Simulation summary

When 4H-silicon carbide in P63mc, #186 is calculated with PET-OMat-S (machine-learned potential), the lowest optical phonon at the zone centre (negative if imaginary) is 190.6 cm⁻¹.

We ran r2SCAN+rVV10 on graphite (C) in P63/mmc (+2% biaxial strain in the (0001) plane) and found that its volume is 9 Å³ per atom. In the lab, unstrained C (P63/mmc) shows a volume of 8.82 Å³/atom (diffraction).

When BeLa2As2Te in P-6m2, #187 is calculated with r²SCAN, the volume is 34 Å³ per atom.

When Sr2LaNiO5 in Cmc21, #36 is calculated with r²SCAN, the largest spin moment on one atom is 1.920 μB.

We ran rSCAN on Ge2As2Te5 in P-3m1 (+0.8% biaxial strain in the (0001) plane) and found that its calculated smallest direct gap is 0.343 eV.

We ran GGA-PBEsol on sodium iodide (NaI) in Pm-3m, #221 (remark: doubtful; without LO-TO splitting) and found that its highest zone-center phonon is 69 cm⁻¹. In experiments on NaI (Fm-3m), the highest zone-centre phonon is 115 cm⁻¹ (film, far-infrared transmission).

When La4Zr3O12 in R-3, #148 (under biaxial strain of -1% in the (0001) plane) is calculated with GGA-PBEsol, the electron effective mass is 1.36 electron masses.

When Li4PbSe2I2 in P4/mmm (+1.2% uniaxial strain along [100]) is calculated with GGA-PBE, the volume is 28 Å³ per atom.

We ran DFT-LDA on Cu2InScO4 in P-3m1, #164 and found that its formation energy is -2.0 eV per atom.

When cubic SrF2 in Fm-3m is calculated with GGA-PBEsol, the lowest optical phonon at the zone centre (negative if imaginary) is 216.7 cm⁻¹, the mean electronic relative permittivity is 2.280, the long-wavelength refractive index (mean over directions) is 1.510 and the birefringence (extraordinary less ordinary index) is 0.000. In experiments on it, the electronic permittivity is 2.07 (on a single crystal) and the refractive index is 1.442 (C1, at 589 nm).

When Sr3Ru2O5Br2 in I4/mmm, #139 (under biaxial strain of +1.5% in the (001) plane) is calculated with GGA-PBE, the calculated band gap is 0.0 eV.

When NaBiV2O6 in P1 is calculated with r²SCAN, the magnetic moment is 0.0 μB per atom.